DFT results

## CoV9B6 (space group I4/m)
GGA-PBE results
lattice constant a: 5.539 Å
lattice constant c: 10.51 Å

## ordered Zr0.5Ti0.5Si (space group Cmmm), lattice parameters set to NbTiSi2 values
GGA-PBEsol results
density of states within about 0.2 eV of the Fermi level: 0.574 states/eV per atom

## Ti4CN3 (space group Cmmm), uniaxial strain ∥ [001]: +1.6%, transverse dimensions constant
GGA-PBE results
density of states within about 0.2 eV of the Fermi level: 0.388 states/eV per atom
energy relative to the unstrained cell: 3.822 meV/atom
uniaxial stress, positive in tension: 7.964 GPa

## titanium orthosilicate (space group Cmmm)
r2SCAN+rVV10 results
electron effective mass: 0.89 m_e

## Ir4V4La3 (space group I-43m)
GGA-PBE results
volume: 21.0 Å³/atom

## RhZrSr3O7 (space group I4mm)
GGA-PBEsol results
volume: 13.8 Å³/atom

## Cd3PBi (space group Pmm2)
GGA-PBE results
density of states within about 0.2 eV of the Fermi level: 0.237 states/eV per atom

## GeSi3C3Sn (space group P3m1)
r2SCAN+rVV10 results
volume: 14.0 Å³/atom

## mercuric sulfate (space group F-43m)
MACE-MPA-0 (machine-learned potential) results
remark: without LO-TO splitting
highest zone-center phonon: 1044 cm-1

## TaBiBa2O6 (space group R-3)
SevenNet-l3i5 (machine-learned potential) results
formation energy: -2.54 eV/atom

## MoSeTe, 2D sheet
GGA-PBE results
theoretical smallest direct gap: 1.171 eV

## PbVO3 (space group P4mm), +1.6% biaxial strain in the (110) plane, other dimensions held
r²SCAN results
mean distance to the nearest neighbour: 1.942 Å
shortest distance from Pb to its first shell of neighbours: 2.404 Å
longest distance from Pb to its first shell of neighbours: 2.404 Å

## Yb3SnO (space group Pm-3m)
GGA-PBEsol results
remark: doubtful
volume: 20.2 Å³/atom
measured: volume = 22.63 Å³/atom (diffraction)

## GaIn2As3 (space group I-4m2), +1.2% isotropic strain within the (001) plane
GGA-PBEsol results
energy relative to the unstrained cell: 1.829 meV/atom
mean in-plane stress, positive in tension: 0.938 GPa

## silicon nitride (space group Fd-3m), lattice parameters set to Ge3N4 values
GGA-PBEsol results
remark: without LO-TO splitting
highest zone-center phonon: 725 cm-1
measured: unstrained Si3N4 (beta, P63/m): highest zone-centre phonon = 1045 cm⁻¹ (ceramic, 300 K, micro-Raman)

## TaNb3P4 (space group Pmm2)
r²SCAN results
volume: 15.9 Å³/atom

## ordered Si0.5Ge0.25Sn0.25 (space group P3m1), uniaxial [1-100] strain of -1.5%
PET-OMAD-S (machine-learned potential) results
volume: 23.7 Å³/atom

## VTi2Na2O7 (space group P21/m)
PBE+U results
largest spin moment on one atom: 1.040 μB

## CrTaN2 (space group P4/mmm), +3% isotropic strain within the (001) plane
GGA-PBEsol results
volume: 10.2 Å³/atom

## Hf2LaKO6 (space group P4/mmm)
PBE+rVV10L results
theoretical band gap: 3.45 eV

## indium(I) bromide (space group Cmcm)
GW (G0W0@PBE) results
theoretical smallest direct gap: 1.693 eV
measured: smallest direct gap = 2.33 eV (2 K, polarised reflection)

## ScInSe3, 2D sheet
HSEsol results
remark: doubtful
electron affinity: 4.50 eV

## InB5N6 (space group Amm2)
DFT-LDA results
remark: doubtful: it includes the strain energy of another functional's geometry
formation energy: -0.95 eV/atom

## NbSnS4, sheet
GGA-PBEsol results
density of states within about 0.2 eV of the Fermi level: 0.455 states/eV per atom